Simulation summary

compound  space group  experiment  functional  atomic volume [A^3/atom]
BiSb$_{3}$Se$_{3}$Te$_{3}$  Cm  -  DFT (LDA)  28.8
GaS  P6$_{3}$mc  GaS (P63/mmc): volume 21.57 Å³/atom (diffraction)  r2SCAN+D3(BJ)  21.5
bcc Fe  Im-3m  volume 11.70 Å³/atom (8 K, diffraction)  RPBE  11.8
SnGe2SeTe2  P3m1  -  PET-OMAD-S (machine-learned potential)  26.0
ordered SrHf$_{0.5}$Zr$_{0.5}$O$_{3}$  P4/mmm  -  DFT-PBE  14.4
ordered Ga$_{0.5}$Al$_{0.5}$P  Pmn2$_{1}$  -  DFT-PBEsol  20.3
HfIn$_{2}$SiO$_{7}$  Cm  -  DFT-PBEsol  13.5
HfTiO4  Pmn21  -  MACE-MPA-0 (machine-learned potential)  19.2
ordered Cd$_{0.25}$Mg$_{0.25}$Zn$_{0.5}$Te  Pm  -  DFT-PBEsol  30.8
KLi  Pm-3m  -  DFT-r2SCAN  47.0
HfPbSi$_{3}$O$_{9}$  P$\bar{6}$c2  -  DFT-PBEsol  13.7
Ir2Co3  Immm  -  DFT-PBE  12.5
rutile-type ZnF$_{2}$  -  volume 11.56 Å³/atom (293 K, diffraction)  DFT (LDA)  11.1
Ru$_{3}$CoNb$_{2}$Ti$_{2}$  Fmmm  -  MACE-MPA-0 (machine-learned potential)  15.0
CuSrO$_{2}$  Cmcm  -  MACE-MPA-0 (machine-learned potential)  14.7
wurtzite AlP  -  -  PET-OMat-S (machine-learned potential)  20.9
SnCdO$_{3}$  R32  -  DFT-PBEsol  13.0
Sn2GeN4  I-42d  -  MACE-MPA-0 (machine-learned potential)  13.9
Ir  -  volume 14.15 Å³/atom (diffraction)  DFT-PBEsol  14.1
Ca2F3Br  R3m  -  PET-MAD-S 1.6 (machine-learned potential)  17.8
Hg$_{2}$PbSeTe$_{2}$  Cm  -  PET-MAD-S 1.6 (machine-learned potential)  34.0
Zn3CdSe4  P-43m  -  DFT-PBE  25.1
TiSiGe  F222  -  MACE-MPA-0 (machine-learned potential)  15.1
Pt2Mo-type Ni$_{2}$V  Immm  volume 11.57 Å³/atom (diffraction)  DFT (LDA)  10.7